Computed values

We ran phonons alone in r²SCAN, at 300 K on Cd2MgY (Fm-3m, cubic) and found that its electron mean free path λ at room temperature (r2SCAN) is 14.0 nm.
When zirconium thallium carbide MAX phase is calculated with PBEsol, the phonon contribution to the resistivity at room temperature along the best-conducting axis is 10.11 uOhm cm, the maximum-to-minimum directional resistivity ratio is 5.97 and the 300 K nanowire resistivity for a square cross section 8 nm on a side is 21.4 uOhm cm.
When Ca4Ge3Si2O14 (P321, trigonal) is calculated with HSE06, on the structure from r²SCAN, the ε∞ (HSE06) is 2.96.
We ran PBEsol on AlNaCs2Cl6 (Fm-3m, cubic) and found that its formation energy is -1.9 eV atom⁻¹.
When lutetium oxysulfide (Lu2O2S) (P-3m1, trigonal) is calculated with HSE06, the calculated band gap is 4.1 eV. When it is measured, the optical gap is 4.48 eV (at an unstated temperature, by diffuse reflectance, on a powder).
When beryllium titanate (BeTiO3) (R3c, rhombohedral) is calculated with r²SCAN, the mass per unit volume is 3.84 g/cm^3, the E_hull (compound itself excluded from the hull) is 142 meV atom⁻¹ and the cohesive energy per atom is 6.45 eV atom⁻¹.
We ran r²SCAN on In2K (Imma, orthorhombic) and found that its formation energy is -0.3 eV atom⁻¹.
When BeKB3N4 (C2, monoclinic) is calculated with r²SCAN, the net spin moment is 0.0 Bohr magnetons per atom.
When BaZnGaSn2 (I-4m2) is calculated with r²SCAN, the volume is 27 Å³ per atom.
When Li3N6Cl (C2/m, monoclinic) is calculated with r²SCAN+rVV10, the formation energy is -0.6 eV atom⁻¹.
When Zr(SeO3)2 (P-3) is calculated with r²SCAN, the formation energy is -1.8 eV atom⁻¹. When Zr(SeO3)2 (phase not stated) is measured, the formation enthalpy is -1609.5 kJ/mol (298.15 K, HF solution calorimetry).
When PdSeS (P21, monoclinic) is calculated with r²SCAN+rVV10, the net spin moment is 0.0 Bohr magnetons per atom.
When ScTbS2 (R-3m, rhombohedral) is calculated with r²SCAN, the mass per unit volume is 5.72 g/cm^3 and the density of states at the Fermi energy is 0.476 per eV per atom.
When lithium orthoniobate (Li3NbO4) (P21/m, monoclinic) is calculated with r²SCAN+rVV10, the formation energy is -2.6 eV atom⁻¹.
When HgMgCs2Br6 (Fm-3m, cubic) is calculated with r²SCAN, the mass per unit volume is 4.85 g/cm^3, the E_hull (compound itself excluded from the hull) is 46 meV atom⁻¹ and the cohesive energy per atom is 2.66 eV atom⁻¹.
We ran PBEsol on InTi3B (Pm-3m, cubic) and found that its ρ(300 K) is 52 uOhm cm.
When ScCuTe2 (P3m1, trigonal) (temperature: 300) is calculated with self-consistent phonons (a learned potential corrected by r²SCAN, on DFT's structure as the potential relaxed it when warm), the static ω_min in the supercell (SCPH, r2SCAN-corrected ML potential, T = 300 K) is 33 1/cm, the static ω of the softest cell-doubling phonon (T = 300 K, SCPH, r²SCAN-corrected ML potential) is 33 1/cm, the static frequency of the lowest Γ-point optical phonon at room temperature from SCPH with an r2SCAN-corrected potential is 66 1/cm, the static frequency of the lowest zone-center optical phonon, if polar, at room temperature (SCPH, r2SCAN-corrected potential) is 66 1/cm, the vibrational anharmonicity σ at room temperature calculated by SCPH with an r2SCAN-corrected machine-learning force field is 0.31 and the SCPH atomic volume at room temperature using an r2SCAN-corrected potential is 26.30 Å³ per atom.
We ran HSE06 on LiZr2N3 (C2/m) and found that its calculated band gap is 1.5 eV.
When KRbCs3I5 (R3m, rhombohedral) is calculated with G0W0@r²SCAN (with r²SCAN's spin-orbit coupling added), the smallest direct bandgap in single-shot GW (G₀W₀) with spin–orbit effects is 6.14 eV and the smallest vertical gap minus band gap by single-shot GW including spin-orbit effects is 0.00 eV.
We ran a learned potential, harmonic, on a structure that the potential relaxed and DFT didn't on ZnCu2Pt2 (I4/mmm, tetragonal) and found that its frequency of the softest zone-centre optic mode with a machine-learning interatomic potential (negative when imaginary) is 85 1/cm, its ω_max(Γ) (MLIP, no LO-TO splitting) is 235 1/cm, its lowest cell-doubling zone-boundary phonon frequency (MLIP, imaginary modes shown as negative) is 41 1/cm, its largest imaginary phonon frequency from a machine-learning potential (given as negative, 0 if none) is 0 1/cm, its upper limit of the phonon spectrum predicted by an ML potential is 244 1/cm and its mean phonon frequency ⟨ω⟩ (MLIP) is 153 1/cm.
When CoMoN2 (P-6m2) is calculated with r²SCAN, the net spin moment is 0.0 Bohr magnetons per atom.
We ran r²SCAN with the coupling to phonons on AuRh2La2 (Cmmm, orthorhombic) and found that its γ (r2SCAN) is 9.90 mJ/(mol K²).
We ran r²SCAN on TlVO2(TeO3) (Pna21) and found that its ε_elec from r2SCAN is 5.05.
We ran r²SCAN on TlNaS2 (I41/amd, tetragonal) and found that its net spin moment is 0.0 Bohr magnetons per atom.